Calculations on WSi₃O₈ (space group C2) with PBEsol (remark: doubtful: a missing or small moment may come from starting with too little spin, or none) yield a V/N of 16 Å³ per atom.
With r²SCAN, we obtain for Ta₂MoCN₂ (space group P-6m2) a V/N of 11 Å³ per atom.
With PBEsol, we obtain for WGe2 (space group I4/mmm) (at 3 GPa) a V/N of 15 Å³ per atom.
Calculations on D022 NbPd₃ with PBE yield a V/N of 16 Å³ per atom. As measured, NbPd3 (I4/mmm) has a volume of 15.01 Å³/atom (diffraction).